Simulation summary

crystal & symmetry & case & lab value & method & modulus of rigidity [GPa] & E-modulus [GPa] \\
\hline
Fe4Al3Ge & Pmmm & - & - & r2SCAN & 73 & 185 \\
χ-Co3W & - & - & - & r2SCAN & 133 & 340 \\
AlCo2 & P-3m1 & - & - & r2SCAN & 107.6 & 268 \\
Zr9Mo4O3 & P63/mmc & - & - & r2SCAN & 72 & 189 \\
NbSbO5 & C2/c & - & - & r2SCAN & 101 & 259 \\
CsO2Sb & C2/c & - & - & r2SCAN & 13 & 32 \\
Ti3PbC2 & P63/mmc & - & - & r2SCAN & 105 & 258 \\
NaO6RuSr3 & R-3c & - & - & r2SCAN & 60 & 152 \\
SrCaH4 & Pnma & - & - & r2SCAN & 32 & 77 \\
CaCo2H6 & P6/mmm & - & - & r2SCAN & 45 & 113 \\
Mg2Sn & P-62m & - & Mg2Sn (Fm-3m): shear modulus = 34.2 GPa (single crystal, isotropic average of measured single-crystal elastic constants) & r2SCAN & 23 & 60 \\
O7P2V & P2_1 & - & - & r²SCAN+U & 42 & 105 \\
CaI4Li2 & C2/m & - & - & r2SCAN & 6 & 16 \\
Zn2(BO3)(OH) & P21 & - & - & r2SCAN & 22 & 54 \\
delafossite CuO2Y & R-3m & - & - & r2SCAN & 37 & 101 \\
AlNaP & C2/m & - & - & r2SCAN & 23 & 59 \\
BeCaO2 & P3_121 & - & - & r2SCAN & 86 & 216 \\
Hf2Co & Fd-3m & - & - & r2SCAN & 55 & 146 \\
CrB-type GaNd & - & without spin polarization & - & r2SCAN & 28.9 & 74.4 \\
GaRh2Zr & I4/mmm & - & - & r2SCAN & 76 & 202 \\
Cr2Se4Ti & Cm & - & - & r2SCAN & 36 & 91 \\
BaMo2O6Sr & Fm-3m & - & - & r2SCAN & 93 & 239 \\
F7KSc2 & Cmmm & - & - & r²SCAN+rVV10 & 39 & 103 \\
α-N3Rb & - & - & - & r2SCAN & 10.4 & 27 \\